We ran GGA-PBE on tetragonal AlNiCoTi (space group P4mm) and found that its volume is 13 Å³/atom.
In experiments on unstrained CuAsS (Pnma), the volume is 19.35 Å³/atom (298 K, diffraction). When lautite (CuAsS) (biaxially strained by +1% in the (001) plane) is calculated with PET-OMAD-S (machine-learned potential), the volume is 19 Å³/atom.
When orthorhombic W2O3Te3 (space group Cmm2) (at 4 gigapascals) is calculated with PET-OMAD-S (machine-learned potential), the volume is 24 Å³/atom.
We ran GGA-PBEsol on HfZrO4 (space group I41/a) and found that its volume is 11 Å³/atom.
When orthorhombic ZnNa2Se2 (space group Ibam) is calculated with PET-OMat-S+D3(BJ) (machine-learned potential), the volume is 23 Å³/atom.
When tetragonal Cu3Cd3P4 (space group P-42m) is calculated with PET-OMat-S (machine-learned potential), the volume is 20 Å³/atom.
In experiments on Rb2Se (Fm-3m), the volume is 42.97 Å³/atom (diffraction). We ran PET-MAD-S 1.6 (machine-learned potential) on antifluorite Rb2Se (space group Fm-3m) and found that its volume is 43 Å³/atom.
When rhombohedral ScSbSe2Te (space group R3m) is calculated with PBE+D3(BJ), the volume is 26 Å³/atom.
Experiment gives unstrained MgTe (P63mc) a volume of 33.00 Å³/atom (diffraction). We ran SevenNet-0+D3(BJ) (machine-learned potential) on wurtzite MgTe (biaxially strained by -3.6% in the (0001) plane) and found that its volume is 32 Å³/atom.
When hexagonal Rh5La (space group P6/mmm) is calculated with vdW-DF2, the volume is 19 Å³/atom.
We ran PET-OMat-S (machine-learned potential) on hexagonal Co3Pd (space group P-6m2) and found that its volume is 12 Å³/atom.
We ran GGA-PBEsol on hexagonal AlInCu2O4 (space group P-6m2) (at 2 gigapascals) and found that its volume is 12 Å³/atom.
When monoclinic SnSiO4 (space group P2) is calculated with PBE+D3, the volume is 15 Å³/atom.
We ran LDA on orthorhombic GeSnO4 (space group Cmmm) (-1.5% axial strain in the [010] direction) and found that its volume is 10 Å³/atom.
We ran SCAN on cubic CsGeBr3 (space group Pm-3m) and found that its volume is 34 Å³/atom.
As measured, CsCNS (Pnma) has a volume of 26.31 Å³/atom (diffraction). When orthorhombic CsCNS (space group Pnma) is calculated with PET-OMAD-S+D3(BJ) (machine-learned potential), the volume is 24 Å³/atom.
When trigonal TaScS2 (space group P-3m1) (biaxially strained by +3% in the (11-20) plane) is calculated with SevenNet-l3i5 (machine-learned potential), the volume is 17 Å³/atom.
When rhombohedral AlFeBi2O6 (space group R3) is calculated with PET-OMat-S (machine-learned potential) (remark: not the ground state), the volume is 12 Å³/atom.
When tetragonal Ti2SrPbO6 (space group P4mm) (-1.5% axial strain in the [110] direction) is calculated with rVV10, the volume is 13 Å³/atom.
We ran MEAM (force field) on orthorhombic CoFeMn2 (space group Pmmm) (biaxially strained by +1.5% in the (001) plane) (remark: doubtful: it relaxed to a cell whose proportions differ from the given one's by over 8%) and found that its volume is 12 Å³/atom.
We ran LDA on monoclinic Ge2SSe (space group P2_1/m) and found that its volume is 20 Å³/atom.
In the lab, unstrained NbPO5 (Pnma) shows a volume of 14.25 Å³/atom (diffraction). We ran PET-OMat-S+D3(BJ) (machine-learned potential) on β-NbPO5 (space group Pnma) (+2% axial strain in the [100] direction) and found that its volume is 15 Å³/atom.
We ran r²SCAN on orthorhombic MoW (space group Cmmm) (biaxially strained by +0.8% in the (100) plane) and found that its volume is 16 Å³/atom.
We ran SevenNet-0 (machine-learned potential) on Ba2TiSnO6 (space group P4/mmm) and found that its volume is 14 Å³/atom.